At the r2SCAN level, the cubic nickel(II) sulfide (001) surface in Fm3̄m (14.0 Å thick) shows a calculated band gap of 0.00 eV. In experiments on bulk NiS (hexagonal NiAs-type, low-temperature phase, P63/mmc), the band gap is 0.15 eV (single crystal, optical reflectivity).

At the PBE level, the monoclinic yttrium niobate (100) surface in P2₁ (10.2 Å thick) shows a calculated band gap of 2.76 eV. As measured, bulk YNbO4 (monoclinic fergusonite, C2/c) has a band gap of 4.55 eV (powder, UV-vis diffuse reflectance).